Computed values

| formula | expt. | theory | cell volume per atom [Å³/atom] |
|---|---|---|---|
| β-Si3N4 | volume 10.39 Å³/atom (200 K, diffraction) | PET-OMat-S (machine-learned potential) | 10.6 |